Computed values

Ba2CaZn3O3S3 in R3, -4.5% biaxial strain in the (0001) plane
functional: PBEsol
volume per atom: 18.4 A^3/atom

tetragonal Al3GaIn4Sb8 in No. 115
functional: PET-OMat-S (machine-learned potential)
incompressibility: 42 GPa

trigonal C3Mo4V2 in No. 157
functional: SevenNet-l3i5 (machine-learned potential)
second-order elastic constant C44: 81.21 GPa
VRH Poisson's ratio: 0.338
aggregate compressional wave velocity VP: 6.383 km/s
vt (polycrystal): 3.154 km/s
θD from the mean sound velocity: 458.6 K

monoclinic Al2S3 in No. 12, biaxially strained by -1% in the (001) plane
functional: HSE06+D3(BJ)
remark: without LO-TO splitting
maximum zone-center phonon frequency (no LO-TO splitting): 570 cm-1

rock-salt SSc
functional: LDA
incompressibility: 119 GPa

tetragonal Ga2N4ZnZr in No. 82
functional: SevenNet-0+D3(BJ) (machine-learned potential)
remark: without LO-TO splitting
maximum zone-center phonon frequency (no LO-TO splitting): 665 cm-1

LiHIBr in Cm
functional: HSE06
calculated band gap: 4.49 eV

rhombohedral CuRh in No. 166, lattice parameters set to PtCu values
functional: MS2
spin polarization near the Fermi level: -21.83 %
largest atomic spin magnetic moment: 0.329 μ_B

tetragonal AlN2Sc in No. 123
functional: vdW-DF3-opt1
calculated lowest direct bandgap: 0.672 eV

AlNbO4 in P2/c
functional: r2SCAN+D3(BJ)
εs: 21.6
expt.: AlNbO4 (C2/m): static permittivity 12 (ceramic, microwave frequency)

rhombohedral CMgN2 in No. 166, +2% axial strain in the [0001] direction
functional: r²SCAN
ΔE vs. the undeformed cell: 4.972 meV atom⁻¹
tension-positive uniaxial stress: 7.531 GPa

orthorhombic Bi3O4Se2Y in No. 38
functional: PBEsol
volume per atom: 17.9 A^3/atom

tetragonal CaCo2P2 in No. 139
functional: HSE06
DOS near EF (about ±0.2 eV): 0.280 states/eV per atom
spin polarization near the Fermi level: 9.87 %
largest atomic spin magnetic moment: 0.963 μ_B
expt.: ordered moment 0.35 μB (single crystal, for Co, 4.2 K, zero-field 59Co NMR)

cubic N3Sc4 in No. 221
functional: optB88-vdW
DOS near EF (about ±0.2 eV): 0.494 states/eV per atom

hexagonal B2Co3Sc in No. 191
functional: MACE-MPA-0 (machine-learned potential)
remark: without LO-TO splitting
maximum zone-center phonon frequency (no LO-TO splitting): 700 cm-1

cubic Se3W in No. 221
functional: r2SCAN+SOC
calculated band gap: 0.00 eV

tetragonal S2TeZn3 in No. 119
functional: Stillinger-Weber (force field)
lowest optical phonon frequency at Γ (imaginary shown as negative): 90.05 cm-1

hexagonal MoP, +2.4% axial strain along [1-100] at fixed cross-section
functional: OFR2
DOS near EF (about ±0.2 eV): 0.428 states/eV per atom
Fermi-surface average of vF: 5.719 10⁵ m/s
ΔE vs. the undeformed cell: 8.365 meV atom⁻¹
tension-positive uniaxial stress: 7.967 GPa

HfZrTiS6 in Cm, +2.4% uniaxial strain along [010], other dimensions held
functional: rev-vdW-DF2
calculated lowest direct bandgap: 0.537 eV

trigonal FeV2 in No. 164, at 5 GPa
functional: MACE-MPA-0 (machine-learned potential)
volume per atom: 12.1 A^3/atom

In3GaAs3Sb in Pm, +1.5% uniaxial strain along [001]
functional: SOGGA11
volume per atom: 29.1 A^3/atom

rhombohedral C2Sc3 in No. 167
functional: PET-OMAD-S (machine-learned potential)
volume per atom: 14.9 A^3/atom

tetragonal AlN5Sc4 in No. 87
functional: HSE06
calculated lowest direct bandgap: 2.259 eV

wurtzite GaN in No. 186, shear strain of +2.25% between the [11-20] and [1-100] directions
functional: PET-OMAD-S+D3(BJ) (machine-learned potential)
ΔE vs. the undeformed cell: 1.808 meV atom⁻¹
shearing stress (τ): 2.282 GPa

cubic InMgPt in No. 216
functional: LDA
remark: doubtful
mixing enthalpy with respect to Fm-3m PtIn2 and Fm-3m PtMg2: -51.56 meV atom⁻¹

orthorhombic CuGeO3 in Pmma
functional: r2SCAN+rVV10
remark: not the ground state
magnetization M: 0.20 Bohr magnetons per atom

monoclinic AlAs2Ga2InN2 in No. 6
functional: LAK
DOS near EF (about ±0.4 eV): 0.016 states/eV per atom

rocksaline MgMoN2, shear strain of +6.75% between the [0001] and [11-20] directions
functional: vdW-DF
calculated lowest direct bandgap: 1.538 eV

orthorhombic MgO6Sn3Zn2 in No. 42
functional: PBEsol
effective mass of electrons: 0.27 m_e

AlPO4 in I-4
functional: r²SCAN
lattice parameter a: 5.008 Å
lattice constant c: 7.387 Å
ρ_calc: 2.186 g/cm^3
expt.: a = 4.85, c = 6.6 Å (diffraction); AlPO4 (berlinite (α-quartz type), P3121): density 2.618 g/cm³ (298 K, X-ray diffraction)

rhombohedral Se4TeZn5 in No. 160
functional: Stillinger-Weber (force field)
remark: without LO-TO splitting
maximum zone-center phonon frequency (no LO-TO splitting): 329 cm-1

rhombohedral GaIn4P5 in No. 160
functional: r²SCAN
volume per atom: 24.7 A^3/atom